Calculated properties

Sn$_{2}$Cs$_{2}$BrCl$_{5}$ [I4/mmm, tetragonal] was studied in r2SCAN, where its electron band mass equals 0.16 m₀. Within PET-OMat-S (machine-learned potential), Ge$_{2}$BiSb$_{3}$S$_{8}$ [C222, orthorhombic] is found to have a cell volume per atom of 23.8 Å³ per atom. CsCl-type GaIr was studied in r2SCAN, where its cell volume per atom equals 13.9 Å³ per atom. In experiments on GaIr (Pm-3m), the volume is 13.55 Å³/atom (diffraction). Fe2P-type Pd$_{2}$Si was studied in PBEsol, where its electronic DOS in a window of about ±0.2 eV centered on the Fermi energy equals 0.205 states/eV per atom. Within LDA, 6H-ZnS is found to have an a-axis lattice constant of 3.750 Å, a lattice parameter c of 18.41 Å, a density of 4.332 g/cc and an average distance from each atom to its closest neighbor of 2.297 Å. Experiment gives it a = 3.82, c = 18.71 Å (6H) and a density of 4.099 g/cm³ (6H). Ag$_{5}$In$_{3}$O$_{4}$ [C2/m, monoclinic] was studied in PBEsol, where its a-axis lattice constant equals 10.49 Å, its length of lattice vector b equals 6.241 Å, its lattice parameter c equals 7.597 Å, its density equals 7.117 g/cc, its average distance from each atom to its closest neighbor equals 2.280 Å and its conventional unit cell angle β equals 117.2 degrees. TlSc$_{3}$B [Pm$\bar{3}$m, cubic] (at 6 GPa) was studied in r²SCAN+rVV10, where its cell volume per atom equals 19.1 Å³ per atom. Measurements on TlSc3B (Pm-3m) at ambient pressure find a volume of 18.47 Å³/atom (diffraction). Within SevenNet-0 (machine-learned potential), FeB-type HfSi [Pnma] (+1.5% biaxial strain in the (001) plane, other dimensions held) is found to have a total energy per atom referenced to zero strain of 8.195 meV per atom and an average in-plane stress (tensile positive) of 4.920 GPa. SnHg$_{2}$ [Fm$\bar{3}$m, cubic] was studied in r²SCAN+rVV10 (remark: without LO-TO splitting), where its ω$_{max}$(Γ) equals 84 cm-1. Within SevenNet-0 (machine-learned potential), wurtzite InAs (+2% biaxial strain in the (0001) plane, other dimensions held) is found to have a lowest zone-center optical phonon frequency (negative if imaginary) of 44.84 cm-1. IrSn4 [Ccce] was studied in PBEsol, where its density equals 9.739 g/cc, its average distance from each atom to its closest neighbor equals 2.743 Å, its a-axis lattice constant equals 6.326 Å, its length of lattice vector b equals 11.48 Å, its lattice parameter c equals 6.266 Å and its mean bond length between the Ir site and its 8 nearest neighbours equals 2.748 Å. Within PET-OMat-S (machine-learned potential), Ni$_{3}$Pt$_{3}$Fe$_{2}$ [Pmm2, orthorhombic] (+2.4% biaxial strain in the (001) plane) is found to have a total energy per atom referenced to zero strain of 15.11 meV per atom and an average in-plane stress (tensile positive) of 7.654 GPa. Within LDA, Al$_{2}$CuNi [Cmmm, orthorhombic] is found to have an enthalpy of formation of -0.39 eV atom⁻¹. Pb5C4Ge [P3m1] was studied in PBEsol, where its electronic DOS in a window of about ±0.2 eV centered on the Fermi energy equals 0.221 states/eV per atom. Within PBE, HgIr$_{4}$Mn$_{2}$Ge [R$\bar{3}$m, rhombohedral] (+1.5% biaxial strain in the (0001) plane) is found to have a net spin moment of 1.02 μB/atom. MgS [P6$_{3}$mc, hexagonal] (-2.25% biaxial strain in the (11-20) plane, other dimensions held) was studied in HSE06, where its calculated minimum direct energy gap equals 4.750 eV.